{"formula": "calcite-type VBO3", "xc": "r²SCAN", "density [g/cm³]": 4.07, "E_hull (compound itself excluded from the hull) [meV/atom]": -16, "E_coh per atom [eV/atom]": 6.49}
{"formula": "Co1 O6 Sr2 Te1", "sg": "P21/c, no. 14", "case": "transition: Néel", "xc": "HSE06 fit to orders, Monte Carlo", "Néel temperature from HSE06 energy mapping [K]": 15, "experimental value": "Néel temperature = 15 K (on a powder)"}
{"formula": "GaAsO4", "sg": "C2221", "xc": "AFQMC on cohesion (against r²SCAN)", "ΔE_coh (AFQMC − DFT) [eV/atom]": 0.04}
{"formula": "TaMn3", "sg": "Fm-3m", "case": "double counting: fixed, bands: pbesol, kelvin: 600", "xc": "PBEsol+DMFT at 600 K with a fixed double counting, paramagnetic", "DMFT bandgap E_g in the PM phase [eV]": 0.0, "largest screened local moment along one axis from paramagnetic DMFT [μB]": 3.30, "largest instantaneous local magnetic moment along one axis from DMFT [μB]": 3.54}
{"formula": "Ga1 Ir2 Pr2", "sg": "C2/c, no. 15", "xc": "r²SCAN", "remark": "4f moments left out", "net magnetic moment μ [Bohr magnetons per atom]": 0.00}
{"formula": "TiRe2", "sg": "I4/mmm", "xc": "r²SCAN", "volume per atom [Å³ per atom]": 14.9}
{"formula": "S4 Sn1 Sr2", "sg": "P21/m, no. 11", "xc": "r²SCAN", "E_f [eV/atom]": -1.59}
{"formula": "Co1 Ga1 Mn1", "sg": "P3m1, no. 156", "xc": "r²SCAN", "G [GPa]": 65, "elastic modulus (E) [GPa]": 167}
{"formula": "Cd1 Ni2 O6 Te1", "sg": "R3, no. 146", "xc": "r²SCAN+U", "highest magnetic moment on any atom [μB]": 1.69, "net magnetization [T]": 0.00, "energy gain of the FM state over the most stable alternative spin configuration [meV per magnetic atom]": -29}
{"formula": "Ho3 O6 Sc1", "sg": "R-3, no. 148", "xc": "r²SCAN", "bulk modulus [GPa]": 164}
{"formula": "Mo1 Sc1 Si1", "sg": "P-62m, no. 189", "case": "(20-21) slab", "xc": "r²SCAN", "specific surface energy [J/m^2]": 1.96}
{"formula": "Mn1 Rh1 Ti2", "sg": "Fm-3m, no. 225", "case": "(111) slab, ISPIN = 1", "xc": "r²SCAN", "specific surface energy [J/m^2]": 3.07}